Calculations on the (0001) surface of β-Si3N4 in P6_3/m (5.9 Å slab) with DFT-LDA yield a theoretical bandgap energy of 2.44 eV. When bulk Si3N4 (amorphous) is measured, the band gap is 5.0 eV (stoichiometric).
Calculations on the (110) surface of ordered Ta0.5Nb0.5Ru in P4/mmm (8.7 Å slab) with GGA-PBE yield a density of states within about 0.2 eV of the Fermi energy of 1.015 states/eV per atom.
Calculations on InGa2Se3 in Cm with rev-vdW-DF2 yield an orientationally averaged effective hole mass (harmonic average) of 0.123 m₀.
With r2SCAN+rVV10, we obtain for the (001) surface of PdSi in Pmmn (15.0 Å slab) a density of states within about 0.2 eV of the Fermi energy of 0.165 states/eV per atom.
With optB88-vdW, we obtain for the (11-20) surface of ZnSiN2 in R3m (4.6 Å slab) an ionization energy of 5.71 eV.
With r²SCAN, we obtain for a neutral bismuth vacancy defect (Vac_Bi) in Ge2BiSbTe5 in Cm (36-atom supercell, referenced to the pure elements) (remark: doubtful: it includes the strain energy of another functional's geometry) a ΔEf of 0.95 eV.
With DFT-LDA, we obtain for a free-standing 2D crystal of rhombohedral BiI3 (2L) a theoretical minimum direct band gap of 2.335 eV. In the lab, bulk BiI3 (R-3) shows a smallest direct gap of 1.96 eV (single crystal, spectroscopic ellipsometry).
With r²SCAN, we obtain for the (100) surface of Mg2Cd2HgTeSe4 in C2 (4.8 Å slab) a surface energy of 0.60 J m-2.
Calculations on RuCuAl4 in P4/mmm with GGA-PBEsol yield a density of states within about 0.2 eV of the Fermi energy of 0.482 states/eV per atom.
Calculations on a neutral silicon vacancy defect (Vac_Si) (site 3 of 7) in ordered Sn0.125Si0.875 in R3m (simulation box of 32 atoms) with GGA-PBE yield a mean radial displacement of the defect's first coordination shell (positive outward) of -0.242 Å and a maximum host-atom displacement of 0.321 Å.
With TPSS, we obtain for a neutral antimony vacancy defect (Vac_Sb) in InGa2P2Sb in P3m1 (simulation box of 24 atoms) a density of states within about 0.4 eV of the Fermi energy of 0.214 states/eV per atom.
Calculations on the (100) surface of ordered W0.5Mo0.5Si2 in C2/m (7.8 Å slab) with GGA-PBEsol yield a density of states within about 0.2 eV of the Fermi energy of 0.566 states/eV per atom.
Calculations on a neutral nitrogen interstitial (N_i) in Mo3CrN4 in P-3m1 (simulation box of 32 atoms) with GGA-PBE (remark: doubtful) yield a maximum host-atom displacement of 0.453 Å.
Calculations on a sulfur atom occupying a nitrogen lattice site (S_N) in Hf2Mo2CN in Cmmm (1/4 substitution) with GGA-PBEsol yield a substitutional energy of 2.46 eV.
With rev-vdW-DF2, we obtain for CuFeCl4 in C2/m a lattice parameter along the a axis of 11.60 Å, a cell length b of 3.437 Å, a unit cell dimension c of 6.308 Å, a volumetric mass density of 3.479 g/cm^3, a mean nearest-neighbour distance of 2.396 Å and a lattice parameter β (conventional cell) of 97.55 deg.
Calculations on the (10-10) surface of SiC in P63/mmc (10.0 Å film) with GGA-PBE yield a density of states within about 0.2 eV of the Fermi energy of 0.445 states/eV per atom.